When Heusler TiAlRu2 in Fm-3m is calculated with PET-OMAD-S (machine-learned potential), the bulk modulus is 203 GPa. When trigonal K₂GeF₆ (under uniaxial strain of -1.5% in the [0001] direction) is calculated with PET-OMAD-S (machine-learned potential), the volume is 14.1 Å³ per atom. In experiments on unstrained K2GeF6 (P-3m1), the volume is 14.13 Å³/atom (diffraction). When rhombohedral MoSiC₂ in R3m is calculated with PET-MAD-S 1.6 (machine-learned potential), the elastic constant C44 is 81.93 GPa, the Poisson's ratio (Hill average) is 0.283, the longitudinal speed of sound in a polycrystal is 8.190 km/s, the transverse speed of sound in a polycrystal is 4.506 km/s and the elastic Debye temperature is 662.3 K. When HP3-SiS₂ (under biaxial strain of -0.8% in the (001) plane) is calculated with HSE06@PBE, the computed band gap is 4.26 eV. We ran PBE0@PBE on tetragonal strontium zirconium tin oxide (Sr₂ZrSnO₆) in P4/mmm (under 6 GPa) and found that its computed smallest direct gap is 6.726 eV. We ran RPBE on cubic Sn₄Ge₃C in P4̄3m and found that its density of states at the Fermi level is 0.117 states/eV per atom. We ran r2SCAN meta-GGA on monoclinic Te in C2/m (remark: doubtful: the k-mesh, or the interpolation on it, may be too coarse) and found that its density of states within about 0.2 eV of the Fermi level is 0.133 states/eV per atom. We ran r2SCAN meta-GGA on cubic indium nitride (InN) in F4̄3m and found that its volume is 15.7 Å³ per atom. In experiments on InN (P63mc), the volume is 15.39 Å³/atom (diffraction). When 1T-PtTe₂ is calculated with PBE+D3(BJ), the volume is 24.0 Å³ per atom. When PtTe2 (P-3m1) is measured, the volume is 24.43 Å³/atom (diffraction). When cubic ordered InSb₀.₇₅P₀.₂₅ in P4̄3m is calculated with DFT-LDA, the volume is 31.2 Å³ per atom. When orthorhombic vanadium molybdenum phosphide (VMo₃P₄) in Pmm2 is calculated with PET-OMat-S (machine-learned potential), the formation energy is -0.71 eV per atom. When orthorhombic ordered W₀.₅Mo₁.₅N in Imm2 (under biaxial strain of +0.8% in the (100) plane) is calculated with DFT (PBE), the density of states within about 0.2 eV of the Fermi level is 0.547 states/eV per atom, the energy relative to the unstrained cell is 2.838 meV/atom and the mean in-plane stress, positive in tension is 4.662 GPa. When tetragonal Fe-Co-Pd compound Fe₅Co₄Pd in P4/mmm is calculated with DFT (PBEsol), the density of states within about 0.2 eV of the Fermi level is 0.753 states/eV per atom, the spin polarisation near the Fermi level is -64.09 % and the largest spin moment on one atom is 2.843 μB. We ran DFT (PBEsol) on monoclinic ordered Hf₀.₅Ti₀.₅O₂ in Pc (in the HfZrO₄ lattice) and found that its hole mass (harmonic mean over directions) is 1.125 m_e. We ran PET-MAD-S 1.6 (machine-learned potential) on hexagonal zirconium tantalum nitride (ZrTaN₂) in P6̄m2 (under uniaxial strain of -1.5% in the [112̄0] direction) and found that its volume is 11.1 Å³ per atom. When wurtzite AlN in P63mc (at 9 GPa) is calculated with DFT (PBE), the volume is 10.2 Å³ per atom. Experimentally, AlN (P63mc) at ambient pressure has a volume of 10.43 Å³/atom (diffraction).